Calculated properties

When Mg1 S1 Se1 Zn1 (R3m) is calculated with CHGNet 0.3.0+D3(BJ) (machine-learned potential), the average volume per atom is 22.6 Å^3/atom.
We ran r²SCAN on Al3 Co3 Nb1 Ta1 (P4mm) (-1% biaxial strain in the (001) plane) and found that its strain perpendicular to the (001) plane is 1.238 %.
When H8TiN2F6 (P-3m1) (at 1 GPa) is calculated with rev-vdW-DF2, the median optical excitation energy is 10.43 eV.
We ran SevenNet-l3i5+D3(BJ) (machine-learned potential) on In5 N2 P2 Sb1 (R3m) (at 1 GPa) and found that its average volume per atom is 22.1 Å^3/atom.
We ran PBEsol on Ba2 O5 Pd3 (Cmmm) (at 10 GPa) and found that its density of states N(E) averaged over approximately EF ± 0.2 eV is 0.554 states/eV per atom.
When Co6 Cr1 V1 (P-6m2) is calculated with WC, the calculated electronic band gap is 0.00 eV.
When TiTaMo4 (F-43m) is calculated with LAK, the density of states N(E) averaged over approximately EF ± 0.2 eV is 0.569 states/eV per atom.
When Co2 Ge4 Ni2 Ti3 Zr1 (Pm) (at 6 GPa) is calculated with SevenNet-l3i5 (machine-learned potential), the average volume per atom is 13.9 Å^3/atom.
We ran PET-OMat-S (machine-learned potential) on Ga2 Hf7 O6 (C2/m) and found that its lowest optical-branch frequency at the BZ center (negative for an imaginary mode) is 72.50 1/cm.
When Au1 W3 (Pm-3n) (-1.6% uniaxial strain along [111]) is calculated with EAM (force field), the average volume per atom is 17.0 Å^3/atom.
We ran SOGGA on C4H5N3O2 (P1) (-1% uniaxial strain along [010]) and found that its hole effective mass (harmonic mean over directions) is 1.704 m0.
When ordered AlP₀.₈₇₅As₀.₁₂₅ (Fmm2) is calculated with r²SCAN, the calculated electronic band gap is 1.82 eV.
We ran SCAN on Cu6 Ir1 (R-3m) (remark: doubtful: it includes the strain energy of another functional's geometry) and found that its ΔEf is 0.10 eV/atom.
When Li1 O6 Ti2 Y1 (R3) is calculated with PBEsol (remark: doubtful), the hole effective mass (harmonic mean over directions) is 6.433 m0.
When Ge5 Se7 (C2/m) (on the lattice of Sn5Se7) is calculated with HLE17, the calculated electronic band gap is 0.00 eV.
When Co2 Ir1 Ru1 Si4 (Pmmm) is calculated with r²SCAN, the average volume per atom is 11.8 Å^3/atom.
We ran TM on Au3 In2 (P-3m1) (+1.6% biaxial strain in the (10-10) plane) and found that its calculated electronic band gap is 0.00 eV.
When Mg2 N3 Ta1 (Cmce) is calculated with PET-OMat-S (machine-learned potential) (remark: without LO-TO splitting), the highest phonon wavenumber at q = 0 (without LO–TO splitting) is 933 1/cm.
When unstrained Ba3Nb2O8 (R-3m) is measured, the volume is 17.29 Å³/atom (diffraction). When palmierite-type Ba₃Nb₂O₈ (R-3m) (-0.5% biaxial strain in the (0001) plane) is calculated with PET-OMat-S+D3(BJ) (machine-learned potential), the average volume per atom is 17.7 Å^3/atom.
When Se10 Sn3 Zr2 (C2/m) (+0.8% uniaxial strain along [010]) is calculated with rev-vdW-DF2, the E(ε) − E(0) is 0.475 meV/atom and the applied uniaxial stress (σ > 0 for tension) is 0.737 GPa.
When Nb2 S2 Se8 Sn3 (P3m1) is calculated with LDA (remark: doubtful: it includes the strain energy of another functional's geometry), the ΔEf is -0.53 eV/atom.
We ran MS2 on Al3 Se2 (R-3m) and found that its density of states N(E) averaged over approximately EF ± 0.2 eV is 0.316 states/eV per atom.
We ran PET-OMat-S (machine-learned potential) on As6 Ga4 In3 Sb1 (R3m) and found that its ΔEf is -0.24 eV/atom.
When C6H18SSi2 (C2/c) (at 8 GPa) is calculated with LDA, the calculated electronic band gap is 4.66 eV.
We ran MACE-MPA-0 (machine-learned potential) on Al1 As1 In4 N4 (R3m) and found that its average volume per atom is 16.9 Å^3/atom.
We ran PET-MAD-S 1.6 (machine-learned potential) on Pb1 S1 Sn1 Te1 (P4/mmm) and found that its lowest optical-branch frequency at the BZ center (negative for an imaginary mode) is -148.4 1/cm.
We ran PET-OMat-S (machine-learned potential) on Ta2MoGe2Si4 (C2) (remark: without LO-TO splitting) and found that its highest phonon wavenumber at q = 0 (without LO–TO splitting) is 402 1/cm.
We ran PBEsol on CuV2O6 (P-1) and found that its magnetization M is 0.11 Bohr magnetons per atom.
When C₆H₁₄Cl₄CoAs₂ (P2₁/c) is calculated with SCAN+rVV10 (remark: doubtful: it includes the strain energy of another functional's geometry), the ΔEf is -0.29 eV/atom.
We ran LDA on ScIn3S6 (R-3) (remark: doubtful: it includes the strain energy of another functional's geometry) and found that its total energy with respect to the R3-ordered phase is -11.18 meV/atom.
We ran PBEsol on chromous oxide (CrO) (P4₂/mmc) (-1.6% biaxial strain in the (001) plane) and found that its average volume per atom is 10.6 Å^3/atom.
When FeCo4In5 (P4/mmm) is calculated with SevenNet-l3i5 (machine-learned potential), the second-order elastic constant C44 is 49.23 GPa and the isotropic Poisson ratio (VRH) is 0.412.